Calculated properties

Calculations on Cu3GeTa3O11 (R-3c, no. 167) (temperature: 300) with Boltzmann equation in r2SCAN+U yield a κl,avg at T = 300 K from r²SCAN+U of 2.63 W/(m·K), a lattice thermal conductivity along the least conductive direction at 300 K (BTE, r2SCAN+U) of 2.51 W/(m·K), a ratio of κph along the most conductive direction to that along the least conductive (300 K, Boltzmann equation, r²SCAN+U) of 1.14, a r2SCAN+U average phonon linewidth-to-frequency ratio at 300 K of 3.6 % and a relative contribution of phonon coherences to the lattice thermal conductivity at 300 K (BTE, r2SCAN+U) of 22.34 %.

With Boltzmann equation in r2SCAN+U, we obtain for CuPd3O4 (Pnnm, no. 58) (temperature: 300) (remark: without scattering by spins) a κl,avg at T = 300 K from r²SCAN+U of 54.5 W/(m·K), a lattice thermal conductivity along the least conductive direction at 300 K (BTE, r2SCAN+U) of 53.38 W/(m·K) and a ratio of κph along the most conductive direction to that along the least conductive (300 K, Boltzmann equation, r²SCAN+U) of 1.06.

Calculations on Li6Mg7Ni12Ta2O27 (P-3m1, no. 164) (temperature: 300) with Boltzmann equation in r2SCAN+U (remark: without scattering by spins) yield a κl,avg at T = 300 K from r²SCAN+U of 7.00 W/(m·K), a lattice thermal conductivity along the least conductive direction at 300 K (BTE, r2SCAN+U) of 6.29 W/(m·K) and a ratio of κph along the most conductive direction to that along the least conductive (300 K, Boltzmann equation, r²SCAN+U) of 1.34.

Calculations on Sm2VO5 (Pnma) (temperature: 300) with Boltzmann equation in r2SCAN+U (remark: without scattering by spins) yield a κl,avg at T = 300 K from r²SCAN+U of 6.99 W/(m·K), a lattice thermal conductivity along the least conductive direction at 300 K (BTE, r2SCAN+U) of 5.14 W/(m·K) and a ratio of κph along the most conductive direction to that along the least conductive (300 K, Boltzmann equation, r²SCAN+U) of 1.95.

With Boltzmann equation in r2SCAN+U, we obtain for MgNiO2 (I41/amd, no. 141) (temperature: 300) (remark: without scattering by spins) a κl,avg at T = 300 K from r²SCAN+U of 37.0 W/(m·K), a lattice thermal conductivity along the least conductive direction at 300 K (BTE, r2SCAN+U) of 35.74 W/(m·K) and a ratio of κph along the most conductive direction to that along the least conductive (300 K, Boltzmann equation, r²SCAN+U) of 1.05.

With Boltzmann equation in r2SCAN+U, we obtain for Ba3CdCo2O6 (C2) (temperature: 300) (remark: without scattering by spins) a κl,avg at T = 300 K from r²SCAN+U of 1.75 W/(m·K), a lattice thermal conductivity along the least conductive direction at 300 K (BTE, r2SCAN+U) of 1.47 W/(m·K) and a ratio of κph along the most conductive direction to that along the least conductive (300 K, Boltzmann equation, r²SCAN+U) of 1.36.

With Boltzmann equation in r2SCAN+U, we obtain for Mg15NiO16 (R-3m, no. 166) (temperature: 300) (remark: without scattering by spins) a κl,avg at T = 300 K from r²SCAN+U of 27.4 W/(m·K).

With Boltzmann equation in r2SCAN+U, we obtain for BaCu6O4 (Pnna, no. 52) (temperature: 300) a κl,avg at T = 300 K from r²SCAN+U of 0.97 W/(m·K), a lattice thermal conductivity along the least conductive direction at 300 K (BTE, r2SCAN+U) of 0.81 W/(m·K), a ratio of κph along the most conductive direction to that along the least conductive (300 K, Boltzmann equation, r²SCAN+U) of 1.33, an average phonon linewidth-to-frequency ratio at 300 K from the Boltzmann transport equation with r2SCAN+U of 3.83 % and a relative contribution of phonon coherences to the lattice thermal conductivity at 300 K (BTE, r2SCAN+U) of 37.47 %.

With Boltzmann equation in r2SCAN+U, we obtain for NiSnO3 (R3c, no. 161) (temperature: 300) (remark: without scattering by spins) a κl,avg at T = 300 K from r²SCAN+U of 19.6 W/(m·K), a lattice thermal conductivity along the least conductive direction at 300 K (BTE, r2SCAN+U) of 18.58 W/(m·K) and a ratio of κph along the most conductive direction to that along the least conductive (300 K, Boltzmann equation, r²SCAN+U) of 1.17.

Calculations on Tl4TiSnO6 (P21/m, no. 11) (temperature: 300) with Boltzmann equation in r2SCAN+U yield a κl,avg at T = 300 K from r²SCAN+U of 0.90 W/(m·K), a lattice thermal conductivity along the least conductive direction at 300 K (BTE, r2SCAN+U) of 0.62 W/(m·K), a ratio of κph along the most conductive direction to that along the least conductive (300 K, Boltzmann equation, r²SCAN+U) of 2.16, an average phonon linewidth-to-frequency ratio at 300 K from the Boltzmann transport equation with r2SCAN+U of 5.98 % and a relative contribution of phonon coherences to the lattice thermal conductivity at 300 K (BTE, r2SCAN+U) of 27.99 %.

Calculations on MnVSiO4 (Imma, no. 74) (temperature: 300) with Boltzmann equation in r2SCAN+U (remark: without scattering by spins) yield a κl,avg at T = 300 K from r²SCAN+U of 14.6 W/(m·K), a lattice thermal conductivity along the least conductive direction at 300 K (BTE, r2SCAN+U) of 12.90 W/(m·K) and a ratio of κph along the most conductive direction to that along the least conductive (300 K, Boltzmann equation, r²SCAN+U) of 1.22.

Calculations on Zn2Ni3O8 (P4332) (temperature: 300) with Boltzmann equation in r2SCAN+U yield a κl,avg at T = 300 K from r²SCAN+U of 10.0 W/(m·K), a lattice thermal conductivity along the least conductive direction at 300 K (BTE, r2SCAN+U) of 10.02 W/(m·K), a ratio of κph along the most conductive direction to that along the least conductive (300 K, Boltzmann equation, r²SCAN+U) of 1.00, an average phonon linewidth-to-frequency ratio at 300 K from the Boltzmann transport equation with r2SCAN+U of 0.95 % and a relative contribution of phonon coherences to the lattice thermal conductivity at 300 K (BTE, r2SCAN+U) of 4.80 %.

Calculations on CuTaO3 (R-3c, no. 167) (temperature: 300) with Boltzmann equation in r2SCAN+U yield a κl,avg at T = 300 K from r²SCAN+U of 5.92 W/(m·K), a lattice thermal conductivity along the least conductive direction at 300 K (BTE, r2SCAN+U) of 5.54 W/(m·K), a ratio of κph along the most conductive direction to that along the least conductive (300 K, Boltzmann equation, r²SCAN+U) of 1.21, a r2SCAN+U average phonon linewidth-to-frequency ratio at 300 K of 3.7 % and a relative contribution of phonon coherences to the lattice thermal conductivity at 300 K (BTE, r2SCAN+U) of 10.00 %.

With Boltzmann equation in r2SCAN+U, we obtain for mullite-type BiMn2O5 (temperature: 300) (remark: without scattering by spins) a κl,avg at T = 300 K from r²SCAN+U of 5.43 W/(m·K), a lattice thermal conductivity along the least conductive direction at 300 K (BTE, r2SCAN+U) of 4.56 W/(m·K) and a ratio of κph along the most conductive direction to that along the least conductive (300 K, Boltzmann equation, r²SCAN+U) of 1.30.

With Boltzmann equation in r2SCAN+U, we obtain for CuCo2AuO4 (P-6m2) (temperature: 300) a κl,avg at T = 300 K from r²SCAN+U of 65.7 W/(m·K), a lattice thermal conductivity along the least conductive direction at 300 K (BTE, r2SCAN+U) of 35.20 W/(m·K), a ratio of κph along the most conductive direction to that along the least conductive (300 K, Boltzmann equation, r²SCAN+U) of 2.30, an average phonon linewidth-to-frequency ratio at 300 K from the Boltzmann transport equation with r2SCAN+U of 1.15 % and a relative contribution of phonon coherences to the lattice thermal conductivity at 300 K (BTE, r2SCAN+U) of 0.12 %.

Calculations on TlYNi2O7 (Imma, no. 74) (temperature: 300) with Boltzmann equation in r2SCAN+U yield a κl,avg at T = 300 K from r²SCAN+U of 4.21 W/(m·K), a lattice thermal conductivity along the least conductive direction at 300 K (BTE, r2SCAN+U) of 3.78 W/(m·K), a ratio of κph along the most conductive direction to that along the least conductive (300 K, Boltzmann equation, r²SCAN+U) of 1.27, a r2SCAN+U average phonon linewidth-to-frequency ratio at 300 K of 1.9 % and a relative contribution of phonon coherences to the lattice thermal conductivity at 300 K (BTE, r2SCAN+U) of 13.11 %.

With Boltzmann equation in r2SCAN+U, we obtain for Mg4VO5 (R-3m, no. 166) (temperature: 300) (remark: without scattering by spins) a κl,avg at T = 300 K from r²SCAN+U of 26.9 W/(m·K), a lattice thermal conductivity along the least conductive direction at 300 K (BTE, r2SCAN+U) of 17.84 W/(m·K) and a ratio of κph along the most conductive direction to that along the least conductive (300 K, Boltzmann equation, r²SCAN+U) of 1.76.

Calculations on NaNiCr(PO4)2 (Cm, no. 8) (temperature: 300) with Boltzmann equation in r2SCAN+U (remark: without scattering by spins) yield a κl,avg at T = 300 K from r²SCAN+U of 4.60 W/(m·K), a lattice thermal conductivity along the least conductive direction at 300 K (BTE, r2SCAN+U) of 2.95 W/(m·K) and a ratio of κph along the most conductive direction to that along the least conductive (300 K, Boltzmann equation, r²SCAN+U) of 1.87.

Calculations on 2H-CuCrO2 (temperature: 300) with Boltzmann equation in r2SCAN+U (remark: without scattering by spins) yield a κl,avg at T = 300 K from r²SCAN+U of 69.7 W/(m·K), a lattice thermal conductivity along the least conductive direction at 300 K (BTE, r2SCAN+U) of 64.20 W/(m·K) and a ratio of κph along the most conductive direction to that along the least conductive (300 K, Boltzmann equation, r²SCAN+U) of 1.26. Measurements on CuCrO2 (R-3m) find a thermal conductivity of 5.5 W/(m K) (polycrystal, 300 K).

Calculations on delafossite CuGaO2 (R-3m) (temperature: 300) with Boltzmann equation in r2SCAN+U yield a κl,avg at T = 300 K from r²SCAN+U of 29.0 W/(m·K), a lattice thermal conductivity along the least conductive direction at 300 K (BTE, r2SCAN+U) of 23.45 W/(m·K), a ratio of κph along the most conductive direction to that along the least conductive (300 K, Boltzmann equation, r²SCAN+U) of 1.70, an average phonon linewidth-to-frequency ratio at 300 K from the Boltzmann transport equation with r2SCAN+U of 1.86 % and a relative contribution of phonon coherences to the lattice thermal conductivity at 300 K (BTE, r2SCAN+U) of 0.53 %.

With Boltzmann equation in r2SCAN+U, we obtain for NiPtO3 (R-3, no. 148) (temperature: 300) (remark: without scattering by spins) a κl,avg at T = 300 K from r²SCAN+U of 26.2 W/(m·K), a lattice thermal conductivity along the least conductive direction at 300 K (BTE, r2SCAN+U) of 18.83 W/(m·K) and a ratio of κph along the most conductive direction to that along the least conductive (300 K, Boltzmann equation, r²SCAN+U) of 1.59.

Calculations on MoBO3 (R-3c) (temperature: 300) with Boltzmann equation in r2SCAN+U (remark: without scattering by spins) yield a κl,avg at T = 300 K from r²SCAN+U of 37.6 W/(m·K), a lattice thermal conductivity along the least conductive direction at 300 K (BTE, r2SCAN+U) of 34.44 W/(m·K) and a ratio of κph along the most conductive direction to that along the least conductive (300 K, Boltzmann equation, r²SCAN+U) of 1.14.

Calculations on CuPtO2 (Pmna, no. 53) (temperature: 300) with Boltzmann equation in r2SCAN+U (remark: without scattering by spins) yield a κl,avg at T = 300 K from r²SCAN+U of 51.5 W/(m·K), a lattice thermal conductivity along the least conductive direction at 300 K (BTE, r2SCAN+U) of 41.67 W/(m·K) and a ratio of κph along the most conductive direction to that along the least conductive (300 K, Boltzmann equation, r²SCAN+U) of 1.38.

With Boltzmann equation in r2SCAN+U, we obtain for NiO2 (Fd-3m, no. 227) (temperature: 300) a κl,avg at T = 300 K from r²SCAN+U of 96.0 W/(m·K), a lattice thermal conductivity along the least conductive direction at 300 K (BTE, r2SCAN+U) of 96.01 W/(m·K), a ratio of κph along the most conductive direction to that along the least conductive (300 K, Boltzmann equation, r²SCAN+U) of 1.00, an average phonon linewidth-to-frequency ratio at 300 K from the Boltzmann transport equation with r2SCAN+U of 0.20 % and a relative contribution of phonon coherences to the lattice thermal conductivity at 300 K (BTE, r2SCAN+U) of 1.00 %.

With Boltzmann equation in r2SCAN+U, we obtain for La2NiHfO6 (P21/c, no. 14) (temperature: 300) (remark: without scattering by spins) a κl,avg at T = 300 K from r²SCAN+U of 3.80 W/(m·K), a lattice thermal conductivity along the least conductive direction at 300 K (BTE, r2SCAN+U) of 3.24 W/(m·K) and a ratio of κph along the most conductive direction to that along the least conductive (300 K, Boltzmann equation, r²SCAN+U) of 1.31.

Calculations on MgMnO3 (R-3, no. 148) (temperature: 300) with Boltzmann equation in r2SCAN+U (remark: without scattering by spins) yield a κl,avg at T = 300 K from r²SCAN+U of 22.4 W/(m·K), a lattice thermal conductivity along the least conductive direction at 300 K (BTE, r2SCAN+U) of 18.26 W/(m·K) and a ratio of κph along the most conductive direction to that along the least conductive (300 K, Boltzmann equation, r²SCAN+U) of 1.34.

With Boltzmann equation in r2SCAN+U, we obtain for MgFeV2O7 (Cc, no. 9) (temperature: 300) (remark: without scattering by spins) a κl,avg at T = 300 K from r²SCAN+U of 2.27 W/(m·K), a lattice thermal conductivity along the least conductive direction at 300 K (BTE, r2SCAN+U) of 1.82 W/(m·K) and a ratio of κph along the most conductive direction to that along the least conductive (300 K, Boltzmann equation, r²SCAN+U) of 1.51.

With Boltzmann equation in r2SCAN+U, we obtain for WMo2O6 (P42/mnm, no. 136) (temperature: 300) (remark: without scattering by spins) a κl,avg at T = 300 K from r²SCAN+U of 25.8 W/(m·K), a lattice thermal conductivity along the least conductive direction at 300 K (BTE, r2SCAN+U) of 23.96 W/(m·K) and a ratio of κph along the most conductive direction to that along the least conductive (300 K, Boltzmann equation, r²SCAN+U) of 1.11.

With Boltzmann equation in r2SCAN+U, we obtain for NiCr2O7 (P63/m) (temperature: 300) (remark: without scattering by spins) a κl,avg at T = 300 K from r²SCAN+U of 2.79 W/(m·K), a lattice thermal conductivity along the least conductive direction at 300 K (BTE, r2SCAN+U) of 2.79 W/(m·K) and a ratio of κph along the most conductive direction to that along the least conductive (300 K, Boltzmann equation, r²SCAN+U) of 1.00.

With Boltzmann equation in r2SCAN+U, we obtain for CaCuPt2O6 (Cmmm) (temperature: 300) (remark: without scattering by spins) a κl,avg at T = 300 K from r²SCAN+U of 39.9 W/(m·K), a lattice thermal conductivity along the least conductive direction at 300 K (BTE, r2SCAN+U) of 26.47 W/(m·K) and a ratio of κph along the most conductive direction to that along the least conductive (300 K, Boltzmann equation, r²SCAN+U) of 2.26.

Calculations on CuBe4AlO6 (R-3m, no. 166) (temperature: 300) with Boltzmann equation in r2SCAN+U yield a κl,avg at T = 300 K from r²SCAN+U of 99.2 W/(m·K), a lattice thermal conductivity along the least conductive direction at 300 K (BTE, r2SCAN+U) of 42.88 W/(m·K), a ratio of κph along the most conductive direction to that along the least conductive (300 K, Boltzmann equation, r²SCAN+U) of 2.97, an average phonon linewidth-to-frequency ratio at 300 K from the Boltzmann transport equation with r2SCAN+U of 0.35 % and a relative contribution of phonon coherences to the lattice thermal conductivity at 300 K (BTE, r2SCAN+U) of 0.29 %.

Calculations on Hf2TiO6 (P42/mnm, no. 136) (temperature: 300) with Boltzmann equation in r2SCAN+U yield a κl,avg at T = 300 K from r²SCAN+U of 9.40 W/(m·K), a lattice thermal conductivity along the least conductive direction at 300 K (BTE, r2SCAN+U) of 8.94 W/(m·K), a ratio of κph along the most conductive direction to that along the least conductive (300 K, Boltzmann equation, r²SCAN+U) of 1.14, an average phonon linewidth-to-frequency ratio at 300 K from the Boltzmann transport equation with r2SCAN+U of 2.65 % and a relative contribution of phonon coherences to the lattice thermal conductivity at 300 K (BTE, r2SCAN+U) of 6.02 %.